Q: What does BEEF-vdW give for zirconium substituting for titanium in TiPdGe (No. 157) (on 1 of 9 sublattice sites)?
A: The average DOS within approximately ±0.4 eV of the Fermi level is 0.645 states/eV per atom.

Task: estimate the r²SCAN result for germanium substituting for gallium (site 5 of 6) in InGa<sub>6</sub>P<sub>2</sub>As<sub>5</sub> (No. 44) (on 1 of 12 sublattice sites).
Answer: substitution energy E<sub>sub</sub> 1.73 eV

Q: What does r²SCAN give for a (10-10) film of CaHgSn (thickness ≈ 8 Å)?
A: The work function Φ is 4.15 eV.

Q: What does optB88-vdW give for a neutral indium vacancy in Ba<sub>2</sub>SrInO (No. 123) (40-atom cell, chemical potentials of the pure elements) (remark: doubtful)?
A: The defect formation energy is 1.98 eV.

Q: What does HLE17 give for Ti<sub>5</sub>WGe<sub>2</sub>Si<sub>2</sub> (No. 65)?
A: The average DOS within approximately ±0.2 eV of the Fermi level is 0.776 states/eV per atom.

Q: What does rSCAN give for D022 VAl3 (I4/mmm)?
A: The average DOS within approximately ±0.4 eV of the Fermi level is 0.252 states/eV per atom.

Q: What does r²SCAN give for the neutral hydrogen interstitial in MnNi<sub>6</sub>Zn (No. 187) (periodic cell with 24 atoms)?
A: The largest displacement of a host atom is 0.034 angstrom.

Q: What does sX-LDA give for a sheet of HfZrS<sub>2</sub>Se<sub>2</sub> (No. 8) (1L)?
A: The calculated lowest direct band-gap energy E<sub>dir</sub> is 1.177 eV.

Q: What does PBEsol+DMFT give for a neutral iron vacancy (next to 4 Al and 4 Fe) in MnFe<sub>2</sub>Al (No. 216) (periodic cell with 32 atoms)?
A: The max. long-lived d moment (PM state) is 2.805 Bohr magnetons and the maximum short-time (τ = 0) d-shell moment is 3.170 Bohr magnetons.

Task: estimate the r²SCAN result for carbon substituting for nitrogen (site 3 of 4) in Ta<sub>2</sub>Nb<sub>5</sub>N<sub>7</sub> (No. 187) (4.76% C doping).
Answer: lattice parameter along the a axis 2.953 angstrom, unit-cell edge length c 20.14 angstrom, doped-site bond distance d<sub>avg</sub>, averaged over the 6 nearest neighbours 2.227 angstrom and volume change per atom 0.245 %

Q: What does r2SCAN-L give for Ga<sub>3</sub>Bi<sub>2</sub>SbSe<sub>6</sub>Te<sub>3</sub> (No. 157)?
A: The average DOS within approximately ±0.4 eV of the Fermi level is 0.095 states/eV per atom.

Q: What does HSE06 give for cadmium substituting for indium in InGaS<sub>3</sub> (No. 169) (on 1 of 6 sublattice sites)?
A: The calculated max. energy gap near E<sub>F</sub> is 2.486 eV, the calculated occupied-unoccupied gap is 0.317 eV, the total magnetization of the cell is 1 Bohr magnetons and the max. atomic spin moment m<sub>s</sub> is 0.267 Bohr magnetons.
Experimentally, undoped InGaS3 (P61) has a band gap of 2.73 eV (imaging spectroscopic ellipsometry).

Q: What does TASK give for the (100) surface of TiPt2Cu (I4/mmm) (3.9 Å film)?
A: The work function Φ is 4.71 eV.

Q: What does r2SCAN+D3(BJ) give for CaTiF<sub>6</sub>(001) surface (No. 225) (film thickness 4.1 Å)?
A: The ionization energy is 9.44 eV.

Q: What does optPBE-vdW give for the neutral antimony self-interstitial in NaCl-type USb (Sb-rich limit, 32-atom supercell) (remark: doubtful: it includes the strain energy of another functional's geometry)?
A: The defect formation energy is 2.45 eV.

Task: estimate the HISS result for Y<sub>5</sub>Ge<sub>6</sub> (No. 65).
Answer: average DOS within approximately ±0.4 eV of the Fermi level 0.337 states/eV per atom

Task: estimate the BEEF-vdW result for Hf<sub>2</sub>ZrNbN<sub>3</sub>(11-20) surface (No. 160) (film thickness 4.8 Å).
Answer: calculated energy gap 0.00 eV

Q: What does PBEsol give for Sr<sub>2</sub>Pd(100) surface (No. 140) (film thickness 11.1 Å)?
A: The work function Φ is 2.42 eV.

Task: estimate the r²SCAN result for Se substituting for S (next to 1 As and 3 Bi) in Bi3AsS6 (Cmc21) (1 in 24).
Answer: substitution energy E<sub>sub</sub> -0.07 eV

Task: estimate the PBEsol result for Ca<sub>8</sub>PtIn<sub>2</sub>(001) surface (No. 12) (film thickness 20.2 Å).
Answer: average DOS within approximately ±0.2 eV of the Fermi level 0.977 states/eV per atom

Q: What does HISS give for KZrSe<sub>2</sub>F(010) surface (No. 11) (film thickness 5.7 Å)?
A: The calculated lowest direct band-gap energy E<sub>dir</sub> is 1.774 eV.

Q: What does LDA give for a neutral S vacancy (site 3 of 3) in SbS (P-3m1) (36-atom cell, S-rich) (remark: doubtful: it includes the strain energy of another functional's geometry)?
A: The defect formation energy is 1.69 eV.

Task: estimate the HISS result for a neutral C-on-Si antisite in Sc3SiC (Pm-3m) (35-atom cell).
Answer: average DOS within approximately ±0.4 eV of the Fermi level 0.416 states/eV per atom

Task: estimate the HSE06 result for the neutral oxygen self-interstitial in BiSeO<sub>3</sub>Cl (No. 19) (periodic cell with 24 atoms).
Answer: largest displacement of a host atom 0.957 angstrom